| Crystal | Space group | Functional | Remark | Formation energy [eV per atom] | measured |
|---|---|---|---|---|---|
| ZnSn3O4 | P4/mmm | GGA-PBE | - | -0.99 | - |
| ZrSiO4 | F-43m | LAK | doubtful: it includes the strain energy of another functional's geometry | -3.27 | ZrSiO4 (zircon, I41/amd): formation enthalpy = -2033.4 kJ/mol |
| ZnSnO3 | R32 | MACE-MPA-0 (machine-learned potential) | - | -1.66 | - |
| CdZn4Se5 | R3m | LAK | doubtful: it includes the strain energy of another functional's geometry | -0.86 | - |
| CdMgO2 | P3m1 | GGA-PBE | - | -1.79 | - |
| GaN | P-6m2 | r²SCAN | - | 0.34 | GaN (P63mc): formation enthalpy = -37.7 kcal/mol (N2 equilibrium pressure) |
| InBNP | P3m1 | GGA-PBE | - | -0.12 | - |
| Zr2Mo2Si3Ge | Pm | r2SCAN+SOC | doubtful: it includes the strain energy of another functional's geometry | -0.29 | - |
| Hf3ZrO8 | Pmm2 | GGA-PBE | doubtful: it includes the strain energy of another functional's geometry | -3.52 | - |
| GaAl2P2As | P3m1 | GGA-PBE | - | -0.50 | - |
| CaCo2Si2O8 | P1 | PBE+U | - | -2.50 | - |
| HfTiO4 | P-4m2 | AM05 | - | -3.26 | HfTiO4 (orthorhombic alpha-PbO2 type, disordered, Pbcn): formation enthalpy = -2034 kJ/mol (powder, 298 K, oxide-melt solution calorimetry with tabulated oxide enthalpies) |